| Formula | Symmetry | Case | experimental value | Method | Remark | V/N [Å³ per atom] |
|---|---|---|---|---|---|---|
| Mn2 O6 Ti1 Zr1 | R3, #146 | - | - | SevenNet-l3i5 (machine-learned potential) | not the ground state | 12.0 |
| CuGaCr2Se6 | R3 | - | - | GGA-PBEsol | - | 19.3 |
| WC-type NbN | P-6m2 | -2.4% biaxial strain in the (10-10) plane | unstrained NbN (P-6m2): volume 10.44 Å³/atom (diffraction) | LDA | - | 10.1 |
| Cd2 S1 Te1 | P3m1, #156 | -1% uniaxial strain along [11-20] | - | GGA-PBEsol | - | 29.3 |